{"compound": "rhombohedral ordered In0.625Al0.375P0.5Sb0.5", "space_group": "R3m, No. 160", "system": "+1.6% biaxial strain in the (0001) plane", "method": "DFT-HSE06", "calculated E_gap [eV]": 0.21}
{"compound": "YGaB2O6", "space_group": "R-3", "method": "DFT-PBEsol", "atomic volume [Å³ per atom]": 10.1}
{"compound": "tetragonal CdPb4Se5", "space_group": "I4/mmm, No. 139", "system": "+2% biaxial strain in the (110) plane", "method": "DFT-PBEsol", "remark": "doubtful: the gap is so narrow that the bands may be inverted", "conduction-band effective mass [mₑ]": 0.21}
{"compound": "tetragonal CrPt7", "space_group": "I4/mmm, No. 139", "method": "N12", "density of states N(E) averaged over approximately EF ± 0.2 eV [states/eV per atom]": 1.429, "spin polarization near EF [%]": 33.06, "largest single-site spin moment (m_max) [Bohr magnetons]": 2.433}
{"compound": "orthorhombic potassium aluminate", "system": "+1.6% biaxial strain in the (001) plane, other dimensions held", "method": "DFT (LDA)", "calculated direct band gap [eV]": 4.170}
{"compound": "tetragonal Sc4FeCo3", "space_group": "P4/mmm, No. 123", "method": "SevenNet-l3i5 (machine-learned potential)", "remark": "without LO-TO splitting", "highest phonon wavenumber at q = 0 (without LO–TO splitting) [cm^-1]": 290}
{"compound": "Y2FePt3Si4", "space_group": "P-4m2", "method": "DFT-HSE06", "calculated E_gap [eV]": 0.00}
{"compound": "cubic MnGa4", "space_group": "Im-3m, No. 229", "system": "+3% shear strain between [110] and [001]", "experimental value": "unstrained MnGa4 (cubic PtHg4 type, Im-3m): ordered moment = 0.8 μB (for Mn, 1.5 K, neutron powder diffraction)", "method": "rVV10", "remark": "not the ground state", "density of states N(E) averaged over approximately EF ± 0.2 eV [states/eV per atom]": 0.420, "spin polarization near EF [%]": 49.46, "largest single-site spin moment (m_max) [Bohr magnetons]": 0.672, "ΔE vs. the undeformed cell [meV per atom]": 3.121, "shear stress component [GPa]": 1.869}